DFT results

Formula & Space group & Case & Method & Result & measured \\
\hline
La2Ni8InGa & P-6m2 & - & MACE-MPA-0 (machine-learned potential) & wavenumber of the lowest-lying optical phonon at the Brillouin zone centre (negative if imaginary) 29.78 cm⁻¹ & - \\
TiSi$_5$N$_8$ & F-43m, cubic & - & PET-OMAD-S (machine-learned potential) & modulus of rigidity (Hill average) 153.3 GPa; VRH Young's modulus 387.4 GPa; single-crystal elastic constant C11 406.6 GPa; single-crystal elastic constant C12 205.7 GPa; single-crystal elastic constant C44 203.6 GPa; Hill-averaged Poisson ratio 0.263 & - \\
CdSeMoO6 & - & sheet & r2SCAN meta-GGA & ionization potential (IP) 8.87 eV & - \\
Cu2GaAlTe4 & I-4 & - & DFT (PBE) & CBM effective mass 0.07 m_e & - \\
Ti2GaAl & Cmmm & - & DFT (PBE) & bulk elastic modulus 116 GPa & - \\
ZrSiO$_4$ & P-42$_1$m, tetragonal & using the GeSiO$_4$ cell parameters & PBE0@PBE & theoretical direct gap E$_g$,dir 5.832 eV & - \\
In$_2$NBr & R3m, rhombohedral & at p = 1 GPa & DFT (PBEsol) & volume 22.7 Å3/atom & - \\
AgLaNCl & R3m & +3% biaxial strain in the (0001) plane & DFT (PBEsol) & volume 20.3 Å3/atom & - \\
Hf$_2$SnC MAX phase & - & - & optB88-vdW & volume 17.5 Å3/atom & - \\
HfNb$_3$O$_8$ & Immm, orthorhombic & biaxially strained by -3% in the (001) plane & DFT (PBE) & density of states within about 0.4 eV of the Fermi energy 0.457 states/eV per atom; E$_{strain}$ 38.24 meV/atom; avg. in-plane stress (+ = tension) -18.04 GPa & - \\
Heusler MnCo$_2$Si & - & - & r2SCAN meta-GGA & single-crystal elastic constant C12 181.4 GPa; single-crystal elastic constant C44 167.6 GPa; maximum site-projected spin moment 3.075 Bohr magnetons; Hill-averaged Poisson ratio 0.272; isotropic aggregate V$_P$ 7.339 km s⁻¹; transverse wave speed c$_T$ in a polycrystalline solid 4.105 km s⁻¹ & ordered moment = 3.6 μB (L21, for Mn) \\
rock-salt LiH & - & uniaxial [110] strain of -1.5% & PBE+D3(BJ) & volume 7.2 Å3/atom & unstrained LiH (Fm-3m): volume = 8.45 Å³/atom (diffraction) \\